InScN2 (P3m1), +2% uniaxial strain along [1-100] | MACE-MPA-0+D3(BJ) (machine-learned potential) | volume: 14.9 Å³ per atom
rocksalt scandium phosphide | DFT-PBEsol | lattice constant a: 5.254 Å | density: 3.478 g/cm³ | mean distance to the nearest neighbour: 2.627 Å; vs lab value: a = 5.312 Å (X-ray diffraction), density = 3.28 g/cm³ (X-ray)
NbCo₂Pt (No. 123) | SevenNet-0 (machine-learned potential) | bulk modulus: 196 GPa
Pb₂RuTaO₆ (No. 123) | MACE-MPA-0 (machine-learned potential) | shear modulus (Hill average): 55.34 GPa | Young's modulus (Hill average): 149.6 GPa | elastic constant C11: 270.0 GPa | elastic constant C12: 116.2 GPa | elastic constant C13: 121.3 GPa | elastic constant C33: 252.0 GPa
Au₂AgIn₂ (No. 156) | PBE+D3(BJ) | volume: 20.2 Å³ per atom
Cd₂STe (No. 8) | MS2 (remark: doubtful: it includes the strain energy of another functional's geometry) | formation energy: -0.49 eV per atom
WSSe (No. 164), biaxially strained by +2% in the (0001) plane | PBE+D3(BJ) | energy relative to the unstrained cell: 11.46 meV/atom | mean in-plane stress, positive in tension: 4.956 GPa
WZrS3Se (P3m1) | GFN1-xTB (tight binding) (remark: doubtful: it relaxed to a cell whose proportions differ from the given one's by over 8%) | bulk modulus: 55 GPa
L10 AuAg (No. 123), (100)-plane biaxial strain: +1%, cell clamped out of plane | SevenNet-l3i5 (machine-learned potential) | lowest optical phonon at the zone centre (negative if imaginary): 86.65 cm⁻¹
CuZn₅O₆ (No. 156) | DFT-PBEsol | largest spin moment on one atom: 0.237 μB
SnGeSe₂ (No. 26), biaxially strained by +0.75% in the (001) plane | rev-vdW-DF2 | volume: 25.6 Å³ per atom
Sc₂TaVO₈ (No. 82), biaxially strained by -1% in the (001) plane | B3LYP | calculated band gap: 4.29 eV